1. Ag2CdGeSeTe3 (Ama2): PBEsol energy relative to the Cm ordering with 50% unlike pairs 5.067 meV atom⁻¹
2. W3SiC (Cmcm): PBEsol incompressibility 285 GPa
3. MgHg₂STe₂ (Cm, monoclinic), at a pressure of 1 GPa: PBEsol (remark: doubtful: the gap is so narrow that the bands may be crossed or inverted) theoretical band gap 0.09 eV
4. In2Al3AsP4 (R3m), +1.6% biaxial strain in the (0001) plane, other dimensions held: HSE06 mean NN distance 2.444 angstrom, shortest In nearest-neighbour distance 2.529 angstrom, first-shell In bond distance (max.) 2.575 angstrom
5. rutile (titanium(IV) oxide): PET-OMat-S (machine-learned potential) mean atomic volume 10.7 Å^3/atom [experiment: volume 10.39 Å³/atom (300 K, diffraction)]
6. Y₄Sb₃S (Pmm2, orthorhombic), (100) in-plane biaxial strain of +1%: PBEsol mean atomic volume 27.8 Å^3/atom
7. ZrTiZnGa (I4̄m2, tetragonal), (001) in-plane biaxial strain of -3.6%: PBEsol mean atomic volume 16.0 Å^3/atom
8. A15 V₃Co, (110) in-plane biaxial strain of +2%: LDA theoretical band gap 0.00 eV